Within PBEsol, Ge3Ti4 (I-43d) is found to have a mass per unit volume of 6.12 g/cc, a decomposition energy ΔEd (compound minus competing phases) of 77 meV/atom and a DOS at the Fermi level of 0.91 per eV per atom.
Within PBEsol, LaB2C (R-3m) is found to have a mass per unit volume of 5.69 g/cc, a decomposition energy ΔEd (compound minus competing phases) of 27 meV/atom and a DOS at the Fermi level of 0.34 per eV per atom.
SbO(AsO4) (P21/c) was studied in r2SCAN+rVV10, where its net spin moment equals 0.00 Bohr magnetons per atom.
LaMg2Ni9 (R-3m) was studied in r2SCAN, where its ΔHf equals -0.20 eV/atom.
Within r2SCAN, Sc6Ni16Ge7 (Fm-3m) is found to have a mass per unit volume of 7.40 g/cc, a decomposition energy ΔEd (compound minus competing phases) of -24 meV/atom, a cohesive energy (E_coh) of 4.94 eV/atom and a DOS at the Fermi level of 0.66 per eV per atom.
Cs2GeSe3 (P2_1/c) was studied in r2SCAN+rVV10, where its net spin moment equals 0.00 Bohr magnetons per atom.
Within r2SCAN, Li2O5Sc2Sr3Te2 (I4/mmm) is found to have a calculated bandgap energy of 2.92 eV.
Within HSE06, Al3GaO6 (Pna2_1) is found to have a calculated smallest direct gap of 5.90 eV and a calculated Eg^SOC of 5.90 eV. Experimentally, Al3GaO6 (alloy, R-3c) has a band gap of 7.88 eV (film, XPS energy-loss onset).
Ca3Ti5O12 (R-3c) was studied in r2SCAN+U (remark: the magnetic order is undecided), where its largest atom-resolved magnetic moment equals 0.69 Bohr magnetons, its μ_0M_s equals 0.00 T and its energy change from FM to the most stable non-FM ordering equals -1 meV per magnetic atom.
Within HSE06, Ba2CsO12ReW2 (P2/c) is found to have a calculated smallest direct gap of 4.81 eV.
Cu16Hg8Si7Te32Th (P-42m) was studied in HSEsol, where its calculated bandgap energy equals 0.85 eV.
Within r2SCAN, TaIrSn (F-43m) is found to have a net spin moment of 0.00 Bohr magnetons per atom.
CdF3In (Pnma) was studied in HSE06, where its ΔHf equals -2.03 eV/atom.
Ta2OsAu (P4/nmm) was studied in r2SCAN, where its modulus of rigidity equals 85 GPa and its Young's modulus equals 226 GPa.
Ge4N16Ti19 (R-3m) was studied in PBEsol, where its ΔHf equals -1.69 eV/atom.
Within r2SCAN+D4, BrGaSe(11-20) (P3m1) is found to have an E_surf of 0.38 J/m^2.
Within r2SCAN, MoO6W (P2_1/c) is found to have a modulus of rigidity of 47 GPa and a Young's modulus of 100 GPa.
Within r2SCAN+U, Fe2O12Se4Zn (Pc) is found to have a modulus of rigidity of 27 GPa and a Young's modulus of 69 GPa.
CaHgSe2 (Pnnm) was studied in r2SCAN, where its mass per unit volume equals 5.92 g/cc, its decomposition energy ΔEd (compound minus competing phases) equals 16 meV/atom and its cohesive energy (E_coh) equals 3.18 eV/atom.
Within r2SCAN, HfO12Pb2Sc4 (P1) is found to have a mass per unit volume of 6.93 g/cc and a decomposition energy ΔEd (compound minus competing phases) of 28 meV/atom.
As2CaSn2 (R-3m) was studied in r2SCAN, where its ΔHf equals -0.61 eV/atom.
Within r2SCAN, B2 NiGa (Pm-3m) is found to have a ΔHf of -0.35 eV/atom. Experiment gives it a formation enthalpy of -89.81 kJ/mol, or -0.4654 eV/atom (powder, 298 K, direct synthesis calorimetry).
orthorhombic calcium zirconate (Pnma) was studied in r2SCAN, where its bulk modulus K equals 163 GPa. As measured, it has a bulk modulus of 154 GPa (high-pressure diffraction).
Nb2Se9 (P-1) was studied in r2SCAN+rVV10, where its net spin moment equals 0.00 Bohr magnetons per atom.
Mo7NO47PSi16 (P1) was studied in r2SCAN+U, where its mass per unit volume equals 3.77 g/cc and its decomposition energy ΔEd (compound minus competing phases) equals 129 meV/atom.
Be3CoZn2 (R-3m) was studied in r2SCAN, where its bulk modulus K equals 145 GPa.
Within r2SCAN, Au4Cd2In (I4/mmm) is found to have a ΔHf of -0.17 eV/atom.
Within r2SCAN, H4K4O3 (R3m) is found to have a mass per unit volume of 1.95 g/cc, a decomposition energy ΔEd (compound minus competing phases) of 33 meV/atom and a cohesive energy (E_coh) of 3.13 eV/atom.
GaLiMg2Te4 (I-4) was studied in r2SCAN+rVV10, where its calculated bandgap energy equals 2.04 eV.
KS6V3 (P-62m) was studied in r2SCAN, where its V/N equals 21.9 Å³ per atom.
Within HSE06, Si39C41 (P1) is found to have a calculated bandgap energy of 3.05 eV.
Within r2SCAN+U, cobalt dioxide (I4_1/amd) is found to have a ΔHf of -0.79 eV/atom.